First-principles data

rev-vdW-DF2 predicts that Ni8GeSi3 (space group Imm2) (at 4 GPa) has a density of states within about 0.4 eV of the Fermi energy of 0.496 states/eV per atom.
PET-MAD-S 1.6 (machine-learned potential) gives K2AgF4 (space group I4/mmm) (+1.5% biaxial strain in the (110) plane) a V/N of 17.7 A^3/atom. Experimentally, unstrained K2AgF4 (Cmce) has a volume of 17.95 Å³/atom (200 K, diffraction).
LDA predicts that a sheet of SnGeSeTe (+0.8% uniaxial strain in its plane, at right angles to a shortest lattice vector) has a strain energy per atom of 0.129 meV atom⁻¹ and a uniaxial stress (tension positive) of 0.155 N/m.
r²SCAN gives AuCu5Sn6 (space group P-3m1) (-1.5% uniaxial strain along [0001]) an a-axis lattice constant of 4.193 Å, a length of lattice vector c of 15.12 Å, a mass density of 8.853 g cm⁻³, an average nearest-neighbor distance of 2.598 Å, a shortest Au nearest-neighbour distance of 2.646 Å and a longest center-to-vertex distance in the Au coordination polyhedron of 2.821 Å.
rigid-ion Morse (force field) predicts that cubic SrSnO3 (space group Pm-3m) has an isotropic aggregate VP of 6.671 km/s, a polycrystalline transverse sound velocity of 3.849 km/s and a Debye temperature from elastic constants of 534.9 K.
LDA predicts that ScI3 (space group P-31m) has a compression modulus of 15 GPa.
Tersoff (force field) predicts that SiGe (space group P-3m1) (-2.4% biaxial strain in the (0001) plane) has a min. optical phonon freq. at Γ (imag. as negative) of 89.13 1/cm.
rVV10 predicts that PbZnO2 (space group Pmma) has an electron effective mass m* of 0.41 m₀.
PET-OMat-S (machine-learned potential) predicts that HfSi5C5Sn (space group P3m1) has a Voigt–Reuss–Hill shear modulus of 121.8 GPa, an aggregate Young's modulus Y (VRH) of 288.9 GPa, a C11 of 318.6 GPa, a C12 of 87.84 GPa, a C13 of 28.17 GPa and a C33 of 458.6 GPa.
SevenNet-0 (machine-learned potential) predicts that rock-salt InN (space group Fm-3m) has a Voigt–Reuss–Hill shear modulus of 68.11 GPa, an aggregate Young's modulus Y (VRH) of 179.5 GPa, a C11 of 236.3 GPa, a C12 of 128.5 GPa, a C44 of 79.65 GPa and a Poisson's ratio (Hill) of 0.318.
GGA-PBE gives double perovskite Ba2ScNbO6 a min. optical phonon freq. at Γ (imag. as negative) of 88.34 1/cm, an average high-frequency dielectric constant of 5.183, a mean long-wavelength refractive index of 2.277 and an extraordinary minus ordinary refractive index of 0.000.
GGA-PBEsol predicts that LiAgH2 (space group R-3m) has a min. optical phonon freq. at Γ (imag. as negative) of -361.5 1/cm.
SevenNet-l3i5 (machine-learned potential) gives γ-Co2SiO4 (-1.5% biaxial strain in the (001) plane) a strain energy per atom of 0.105 meV atom⁻¹ and a ⟨σ∥⟩ (tension positive) of -1.104 GPa.
GGA-PBEsol gives Ru3Ge (space group Pm-3m) a mass density of 11.47 g cm⁻³, an average nearest-neighbor distance of 2.680 Å, an a-axis lattice constant of 3.789 Å and a Ru-site bond length averaged over the 12 nearest neighbours of 2.680 Å.
GGA-PBEsol predicts that Ta2SiGe (space group Pmm2) (+1% uniaxial strain along [010]) has a density of states within about 0.2 eV of the Fermi energy of 0.356 states/eV per atom, a mean Fermi speed of 7.080 10⁵ m/s, a strain energy per atom of 0.941 meV atom⁻¹ and a tension-positive uniaxial stress of 1.948 GPa.
LDA predicts that Ag3Cu3In2 (space group Pmm2) has a density of states within about 0.2 eV of the Fermi energy of 0.315 states/eV per atom.
PET-OMat-S (machine-learned potential) gives SrCaH4 (space group Pmn21) a min. optical phonon freq. at Γ (imag. as negative) of 93.81 1/cm.
WC predicts that TiNbN2 (space group P4/mmm) has a density of states within about 0.2 eV of the Fermi energy of 0.464 states/eV per atom.
GGA-PBEsol gives Al3GaN4 (space group Pm-3m) (+2.25% biaxial strain in the (001) plane) a mass density of 4.865 g cm⁻³, an average nearest-neighbor distance of 2.012 Å, a shortest N nearest-neighbour distance of 2.012 Å, a longest center-to-vertex distance in the N coordination polyhedron of 2.094 Å and a (001) out-of-plane strain of -1.719 %.
HSE06@PBE gives YInGa2O6 (space group Cm) (+2.4% uniaxial strain along [100]) a calculated energy band gap of 3.44 eV.
PBE+U gives Cs2MnHgF6 (space group I4/mmm) a highest spin magnetic moment among all atomic sites of 4.630 μB.
EAM (force field) gives WMo (space group Cmmm) (-0.75% biaxial strain in the (010) plane) (remark: without LO-TO splitting) a highest optical phonon frequency at Γ of 275 1/cm.
GGA-PBE predicts that Cd4Se2STe (space group Pmm2) (+3% uniaxial strain along [100], other dimensions held) has a strain energy per atom of 4.924 meV atom⁻¹ and a tension-positive uniaxial stress of 1.947 GPa.
GGA-PBEsol predicts that CuFe5Se6 (space group P-3m1) (-3% uniaxial strain along [11-20], other dimensions held) has a magnetic moment per atom of 0.33 μB per atom.
GGA-PBEsol predicts that Ga3PAs2 (space group Imm2) (on the lattice of In3PAs2) has a compression modulus of 20 GPa.
LDA predicts that CaMg14W (space group P-6m2) has a density of states within about 0.4 eV of the Fermi energy of 0.601 states/eV per atom.
GGA-PBEsol gives CSi3 (space group P-4m2) a mass density of 2.743 g cm⁻³, an average nearest-neighbor distance of 2.051 Å, an a-axis lattice constant of 3.411 Å, a length of lattice vector c of 5.011 Å and a C-site bond length averaged over the 4 nearest neighbours of 1.977 Å.
r²SCAN predicts that MnSiN2 (space group Pna21) (-0.5% biaxial strain in the (010) plane) has a V/N of 10.7 A^3/atom. Experiment gives unstrained MnSiN2 (Pna21) a volume of 10.89 Å³/atom (diffraction).
MACE-MPA-0 (machine-learned potential) predicts that Ba3ZrRu2O9 (space group P-3m1) has a compression modulus of 156 GPa.
GGA-PBE gives GeO2 (space group P43212) a V/N of 15.8 A^3/atom. Experiment gives GeO2 (P42/mnm) a volume of 9.21 Å³/atom (diffraction).
WC gives Ta6AsP5 (space group P-62m) a density of states within about 0.4 eV of the Fermi energy of 0.339 states/eV per atom.
HSE06@PBE predicts that Mg2ZnO3 (space group P-6m2) (+1% biaxial strain in the (0001) plane, other dimensions held) has a calculated energy band gap of 3.60 eV.